Computed values

Formula  Space group  System  Method  Remark  Result  lab value
orthorhombic RbSnH  Ama2  -  DFT-HSE06  -  volume 31.2 Å³/atom  -
monoclinic Zr3TiP2Se4  Pm  -  rVV10  doubtful  DOS within ~0.2 eV of EF 0.434 states/eV per atom  -
orthorhombic Mg2ZnSi  Amm2  -  DFT (LDA)  -  DOS within ~0.2 eV of EF 0.281 states/eV per atom; average vF 8.856 10⁵ m/s  -
trigonal YInGa  P3m1  with the lattice vectors of LaInGa  BEEF-vdW  -  DOS within ~0.2 eV of EF 0.456 states/eV per atom; average vF 5.596 10⁵ m/s  -
monoclinic PbZn3TeSe2S  Pm  -  DFT (LDA)  -  volume 24.3 Å³/atom  -
tetragonal BaRuAs  P4/nmm  -2% (001) biaxial strain  DFT-PBEsol  -  softest optical mode frequency at q = 0 (negative if unstable) 64.15 cm⁻¹  -
monoclinic germanium  C2/m  -  GFN1-xTB (tight binding)  -  volume 25.2 Å³/atom  Ge (Fd-3m): volume 22.63 Å³/atom (298 K, diffraction)
KNa2H3  Immm  -  DFT-PBEsol  -  bulk elastic modulus 18 GPa  -
orthorhombic perovskite magnesium metatitanate  -  -  SOGGA  -  relative permittivity εr (electronic contribution, averaged over directions) 6.275; mean long-wavelength refractive index 2.505  MgTiO3 (geikielite (hexagonal), R-3): refractive index 2.19 (mean index)
tetragonal CaCu2P  I-4m2  -  DFT-PBEsol  -  heat of formation -0.44 eV atom⁻¹  -
luzonite-type In0.25Ga0.75As  -  -  DFT-HSE06  -  theoretical min. direct gap 0.921 eV  In0.25Ga0.75As (alloy, F-43m): band gap 1.18 eV (film, strained on GaAs, optical measurement)
tetragonal strontium hafnate  -  -1.5% (110) biaxial strain  DFT-PBEsol  -  static εr 44.0  unstrained SrHfO3 (orthorhombic perovskite, Pnma): static permittivity 26.2 (300 K, parallel-plate capacitance)